Calculated properties

At the PBEsol, Reuss's bound at 300 K level, zirconium carbosulfide MAX phase shows a bulk modulus in the Reuss approximation at 300 K calculated with the PBEsol functional of 175 GPa. Measurements on it find a bulk modulus of 186 GPa (MAX phase). At the r²SCAN level, tetragonal CaSmCoO4 (I4mm) shows an E_f of -2.7 eV atom⁻¹. At the a learned potential, which relaxed it where DFT didn't level, hexagonal Cs2PdPb6 (P-62m) shows a MLIP-relaxed volume of 36.57 Å3/atom, a formation energy (MLIP relaxation, no DFT) of -0.185 eV atom⁻¹ and an energy relative to competing phases after MLIP-only relaxation of 60 meV/atom. At the r²SCAN level, ScInTe2 (R-3m) shows a volume per atom of 31 Å3/atom. According to r2SCAN+D4, orthorhombic mercuric sulfate (Pmn2_1) has a min. optical phonon freq. of 42 cm^-1, a maximum phonon frequency ω_max at Γ (with NAC) of 1192 cm^-1, a summed width of the hyperbolic frequency windows of 263 cm^-1 and a wavenumber of the lowest infrared-active vibration of 42 cm^-1. At the r2SCAN+rVV10 level, rhombohedral yttrium iodide (R-3) (remark: without LO-TO splitting) shows an ω_max(Γ) of 191 cm^-1. According to r²SCAN, hexagonal ZrSnS2 (P6_3/mmc) has a magnetization M of 0.0 μB per atom. At the r²SCAN level, CaNiZnGe2 (I-4m2) shows an E_f of -0.5 eV atom⁻¹. According to r2SCAN+rVV10, orthorhombic NaCaAs (Pnma) (remark: without LO-TO splitting) has an ω_max(Γ) of 242 cm^-1. At the HSE level, trigonal BaGaGeH (P3m1) shows a calculated bandgap energy of 0.9 eV. At the r2SCAN+rVV10 level, orthorhombic CAs2O5 (P2_12_12_1) shows a magnetization M of 0.0 μB per atom. According to r²SCAN, orthorhombic CsPdCl3 (Ibam) has a magnetization M of 0.0 μB per atom. At the r2SCAN+rVV10 level, tetragonal KNa2AgBr4 (P4/mmm) shows a min. optical phonon freq. of 27 cm^-1, a maximum phonon frequency ω_max at Γ (with NAC) of 222 cm^-1 and a frequency ω for in-phase motion of silver and its periodic copies of 34 cm^-1. According to r²SCAN, cubic K2CoTlH6 (Fm-3m) has a highest zone-centre vibrational wavenumber excluding the longitudinal-optical (LO) shift of 1721 cm^-1, a ν (strongest IR line) of 1301 cm^-1, a ratio of strongest-line to total infrared intensity (I_max/I_tot) of 93 %, an IR intensity of the strongest mode of 41008 km/mol per formula unit and a total integrated infrared absorption intensity per unit volume of 338.26 km/mol per Å³. According to r2SCAN+rVV10, orthorhombic SrAg2PbSe4 (I222) has a density of 6.41 g/cm^3, an energy relative to competing phases of 126 meV/atom, a cohesive energy per atom of 3.47 eV atom⁻¹ and an electronic DOS g(EF) of 0.30 per eV per atom. According to r²SCAN, hexagonal BaPd3As4 (P6/mmm) has a density of 6.24 g/cm^3, a cohesive energy per atom of 3.70 eV atom⁻¹ and an electronic DOS g(EF) of 0.239 per eV per atom. According to r²SCAN, orthorhombic Y3P2Se (Immm) has a line resistivity at 8 nm linewidth and 300 K (square cross-section, r2SCAN) of 31.0 micro-ohm cm and a phonon-limited resistivity–density product at 300 K of 76.2 μΩ cm g/cm³. At the r2SCAN+rVV10 level, orthorhombic CsSrAs (Pnma) shows an E_f of -1.0 eV atom⁻¹. According to r²SCAN, cubic Ra2YSbO6 (Fm-3m) has an E_f of -2.9 eV atom⁻¹. At the r²SCAN level, rhombohedral ZrNbN2 (R-3m) shows a magnetization M of 0.0 μB per atom. At the r²SCAN level, hexagonal lead fluoride (P-62m) shows a magnetization M of 0.0 μB per atom. At the r²SCAN level, monoclinic KSc(SO4)2 (C2/m) shows a high-frequency relative permittivity of 2.50, a min. optical phonon freq. of 62 cm^-1, a maximum phonon frequency ω_max at Γ (with NAC) of 1295 cm^-1, a refractive index for light polarised along the slowest principal axis of 1.60 and a maximum principal value of the scandium Born effective charge tensor of 4.50 e. At the GGA-PBEsol level, L10 PdZn (P4/mmm) shows an electron-phonon resistivity at 300 K along the direction of highest conductivity of 2.54 micro-ohm cm, a maximum-to-minimum directional resistivity ratio of 1.87, a phonon-limited electrical resistivity at 77 K from the Ziman formula of 0.67 micro-ohm cm, a phonon-limited temperature coefficient of resistivity α (300 K) of 0.352 % per K, a Drude transport lifetime τtr at T = 300 K of 24.9 fs and a Drude plasma frequency ωp from PBEsol of 7.30 eV. At the optB86b-vdW level, trigonal SbTe3 (P-3m1) shows a calculated direct band gap of 0.06 eV. According to HSE, tetragonal AgZn2GaSe4 (I-42m) has a calculated bandgap energy of 1.8 eV. According to HSE, tetragonal cuprous aluminum tetrachloride (P-42c) has a calculated direct band gap of 4.70 eV. In experiments on it, the optical gap is 4.3 eV (powder, diffuse reflectance edge). According to r²SCAN, monoclinic Nd4Ti7O20 (P2/c) (remark: 4f moments left out) has a magnetization M of 0.0 μB per atom. At the r2SCAN+rVV10 level, trigonal KLaHg2Se4 (P-3m1) shows an effective mass of electrons of 0.10 m_e. At the r²SCAN level, tetragonal Ba2PdH6 (I4/mmm) shows an E_f of -0.5 eV atom⁻¹. At the HSE level, rhombohedral LuAgZnS3 (R3m) shows a calculated direct band gap of 2.72 eV. According to r²SCAN, tetragonal ThAuPo (P4/nmm) has a magnetization M of 0.0 μB per atom. At the r²SCAN level, NdTiNbO6 (P21/c) (remark: 4f moments left out) shows a magnetization M of 0.0 μB per atom.